Computed values

When orthorhombic NaH2PO4·H2O in Pna21 is calculated with r2SCAN, the B0 is 35 GPa.
When tetragonal GeO6TeZn in P42nm is calculated with r2SCAN, the V/N is 10.4 Å³/atom.
We ran r2SCAN on tetragonal Cu2GdSi2 in I4/mmm and found that its highest magnetic moment on any atom is 7.08 μB, its μ_0M_s is 0.00 T, its absolute spin polarisation at the Fermi level is 0.0 % and its ferromagnetic stabilization energy relative to the lowest competing magnetic order is -6 meV per magnetic atom. As measured, it has an ordered moment of 7.2 μB (for Gd, give or take 0.4, at 2 K).
When CuCl2 in C2/c is calculated with r2SCAN, the ρ_calc is 3.35 g/cm³, the energy relative to the most stable decomposition products is 38 meV atom⁻¹ and the atomization energy per atom is 2.88 eV per atom. In the lab, CuCl2 (C2/m) shows a cohesive energy of 2.85 eV per atom (heats of formation). In the lab, CuCl2 (phase not stated) shows a density of 3.4 g/cm³ (monoclinic crystals).
We ran HSE06 on cubic Br6DyLiRb2 in Fm-3m (remark: 4f levels left out) and found that its calculated energy gap is 5.32 eV.
We ran PBE on defect chalcopyrite CdGa2Se4 in I-4 and found that its V/N is 27.0 Å³/atom. Experimentally, CdGa2Se4 (I-4) has a volume of 25.28 Å³/atom (diffraction).
When RbV3Sb5 in P6/mmm is calculated with r²SCAN+rVV10, the ρ_calc is 5.93 g/cm³, the energy relative to the most stable decomposition products is 5 meV atom⁻¹, the atomization energy per atom is 3.61 eV per atom and the density of states at the Fermi energy is 0.33 per eV per atom.
We ran r2SCAN on orthorhombic CoH7K2 in Imm2 (NM calculation) and found that its V/N is 13.1 Å³/atom.